DFT results

evGW0@r2SCAN gives KAuTe2 in P4/mbm a computed widest band gap in the vicinity of the Fermi level of 1.850 eV and a computed energy gap between occupied and unoccupied states of 1.850 eV. HSE06 hybrid DFT predicts that Ge replacing Sb (Ge(Sb)) in InGa3P3Sb in Pmm2 (1 in 4) has a computed widest band gap in the vicinity of the Fermi level of 0.342 eV and a computed energy gap between occupied and unoccupied states of 0.000 eV. evGW0@r2SCAN gives Bi substituting for Se in ZnGa2Se4 in P-42m (1 in 16) a computed widest band gap in the vicinity of the Fermi level of 0.833 eV and a computed energy gap between occupied and unoccupied states of 0.833 eV. Experimentally, undoped ZnGa2Se4 (defective stannite, I-42m) has a band gap of 2.32 eV (single crystal, 298 K, optical absorption). vdW-DF2 gives Cl replacing S (Cl(S)) in Li2CuAsS4 in I-42m (1 in 20) (remark: doubtful) a computed widest band gap in the vicinity of the Fermi level of 0.570 eV. DFT-LDA gives MgCdTe2 in R3m a computed widest band gap in the vicinity of the Fermi level of 1.046 eV and a computed energy gap between occupied and unoccupied states of 1.046 eV. GW (G₀W₀@r2SCAN) predicts that a neutral native Se interstitial (Se(i)) in LiH3Se2O6 in P1 (72-atom cell) has a computed widest band gap in the vicinity of the Fermi level of 5.564 eV and a computed energy gap between occupied and unoccupied states of 5.564 eV. Measurements on undoped LiH3Se2O6 (Pc) find an optical gap of 4.9 eV (single crystal, 298 K, approximate value, optical absorption edge). r2SCAN meta-GGA predicts that As replacing Se (As(Se)) in BaAl2S2Se2 in Cccm (6.25% As) has a computed widest band gap in the vicinity of the Fermi level of 2.544 eV and a computed energy gap between occupied and unoccupied states of 0.814 eV. HSE06 hybrid DFT gives Ir substituting for Mg in MgGeP2 in I-42d (1 in 10) a computed widest band gap in the vicinity of the Fermi level of 0.968 eV and a computed energy gap between occupied and unoccupied states of 0.000 eV. Measurements on undoped MgGeP2 (sphalerite, F-43m) find a band gap of 2.0 eV.